Computed values

Measurements on ZnS (P63mc) find a volume of 19.81 Å³/atom (diffraction). rSCAN gives wurtzite ZnS [No. 186] a volume of 19.5 Å³/atom. GGA-PBE gives LaAg2Al3 [No. 191] an elastic constant C33 of 164.5 GPa, an elastic constant C44 of 52.61 GPa, a Poisson's ratio (Hill average) of 0.246, a longitudinal speed of sound in a polycrystal of 5.008 km/s, a transverse speed of sound in a polycrystal of 2.905 km/s and an elastic Debye temperature of 351.9 K. PET-OMat-S (machine-learned potential) predicts that a sheet of TaS2 (-1% biaxial strain in its plane) has an energy relative to the unstrained cell of 2.904 meV/atom and a mean in-plane stress, positive in tension of -1.490 N/m. When W (Im-3m) is measured, the bulk modulus is 308 GPa (bcc). GFN1-xTB (tight binding) predicts that bcc W has a bulk modulus of 284 GPa. GGA-PBE predicts that LiNiAsO4 [No. 82] has a formation energy of -1.26 eV/atom. MACE-MPA-0+D3(BJ) (machine-learned potential) predicts that Cu2GaAlO4 [No. 164] (-2% biaxial strain parallel to (0001)) has a volume of 10.2 Å³/atom. GGA-PBEsol predicts that KLaSn2O6 [P4/mmm] has a formation energy of -2.24 eV/atom. Experiment gives Ag2Se (P212121) a volume of 19.86 Å³/atom (290 K, diffraction). r²SCAN predicts that Ag2Se [No. 63] (starting from the Cmcm structure) has a volume of 22.9 Å³/atom. GGA-PBE gives In2GaAlO6 [No. 146] (+1.5% shear deformation between [1-100] and [0001]) a computed smallest direct gap of 1.973 eV. GGA-PBEsol gives Ca3P2 [No. 164] (-2% uniaxial strain parallel to [11-20]) a mean transverse strain of 1.446 %. GW (G0W0@PBE) gives 3R-MoS2 [No. 160] a computed band gap of 1.11 eV. GGA-PBE gives Hf2Zr3O10 [No. 166] (+1.5% biaxial strain parallel to (11-20)) a hole mass (harmonic mean over directions) of 0.719 m_e, an energy relative to the unstrained cell of 5.640 meV/atom and a mean in-plane stress, positive in tension of 5.635 GPa.